| Compound | Space group | System | Method | Remark | Result | experiment |
|---|---|---|---|---|---|---|
| Hf2W2CN3 | P-6m2 | - | DFT (PBEsol) | - | E_form -0.86 eV atom⁻¹ | - |
| zinc-blende aluminum arsenide | F-43m | - | DFT (PBEsol) | without LO-TO splitting | highest-frequency Γ mode without LO–TO splitting 354 cm-1 | highest zone-centre phonon 363 cm⁻¹ (zinc blende, Raman) |
| In2O3 | Pbcn | - | SevenNet-0 (machine-learned potential) | - | E − E(Ia-3) 48.90 meV per atom | - |
| TiVS4 | P-3m1 | - | PBE+D3(BJ) | - | E_form -1.18 eV atom⁻¹ | - |
| ZnCu3S4 | P4mm | on the lattice of CdCu3S4 | rev-vdW-DF2 | - | avg. NN distance r_NN 2.315 angstrom; ⟨d⟩ from the Zn site to its 8 NNs 2.927 angstrom | - |
| LiBiO3 | R-3 | on the lattice of LiNbO3 | HSE06@PBE | - | calculated E_g (direct) 3.032 eV | unstrained LiBiO3 (Pccn): band gap 1.63 eV |
| rutile-type CaBr2 | P42/mnm | - | GW (G0W0@LDA) | - | calculated E_g (direct) 6.703 eV | - |
| cubic hafnium oxide | Fm-3m | - | GW (G0W0@PBE) | - | calculated E_g (direct) 5.418 eV | HfO2 (monoclinic, P21/c): smallest direct gap 5.61 eV (powder, 300 K, diffuse reflectance) |